With HSE06 hybrid DFT, we obtain for BiGd₃O₃ (C2/m) a theoretical least direct gap of 0.96 eV.
With HSE06 hybrid DFT, we obtain for BeCd₃S₄ (I4̄2m) a theoretical least direct gap of 2.71 eV.
With HSE06 hybrid DFT, we obtain for AgInTeS (I212121) a theoretical least direct gap of 1.16 eV, a theoretical band gap with spin-orbit coupling of 1.01 eV, a density of 5.44 g/cm³ and an energy above competing phases of 32 meV/atom.
With HSE06 hybrid DFT, we obtain for BK₃P₂ (C2/c) a theoretical least direct gap of 2.60 eV.
With r2SCAN meta-GGA, we obtain for Nb9O21(AsO4) (I-4) a theoretical least direct gap of 2.87 eV.
Calculations on AgAl₃As₂Te₂ (P4̄m2) with HSE06 hybrid DFT yield a theoretical least direct gap of 1.67 eV, a theoretical band gap with spin-orbit coupling of 1.51 eV, a density of 4.63 g/cm³ and an energy above competing phases of 33 meV/atom.
With r2SCAN+U, we obtain for MnNd₂O₆Pt (P2₁/c) (remark: 4f levels left out) a theoretical least direct gap of 1.97 eV.
With HSE06 hybrid DFT, we obtain for BrCd (R3̄m) a theoretical least direct gap of 2.93 eV, a theoretical band gap with spin-orbit coupling of 2.35 eV, a density of 4.58 g/cm³ and an energy above competing phases of 43 meV/atom.
With r2SCAN+U, we obtain for Ag2CuTiO4 (P2/m) a theoretical least direct gap of 1.64 eV.
Calculations on CuInS₅Zn₃ (P1) with HSE06 hybrid DFT yield a theoretical least direct gap of 2.22 eV and a theoretical band gap with spin-orbit coupling of 2.22 eV.
With HSE06 hybrid DFT, we obtain for CN₂Zn (I4̄2d) a theoretical least direct gap of 5.34 eV.
With r2SCANh, we obtain for Ruddlesden-Popper Ba₂O₄Zr a theoretical least direct gap of 4.63 eV, a theoretical band gap with spin-orbit coupling of 4.46 eV, a density of 6.06 g/cm³ and an energy above competing phases of -9 meV/atom.
Calculations on K₂O₃Sn (Pnma) with HSE06 hybrid DFT yield a theoretical least direct gap of 3.99 eV.
Calculations on Bi₄STe₅ (Cm) with HSE06 hybrid DFT yield a theoretical least direct gap of 0.86 eV.
In experiments on Gd4O4Se3 (C2/m), the band gap is 1.46 eV (powder, diffuse reflectance). Calculations on Gd4O4Se3 (Cm) with HSE06 hybrid DFT yield a theoretical least direct gap of 1.71 eV.
When CuLaOTe (P4/nmm) is measured, the band gap is 2.31 eV (298 K, bulk sample) and the band gap is 2.31 eV (P4/nmm, 298 K, bulk). Calculations on CuLaOTe (P4/nmm) with HSE06 hybrid DFT yield a theoretical least direct gap of 2.17 eV and a theoretical band gap with spin-orbit coupling of 1.94 eV.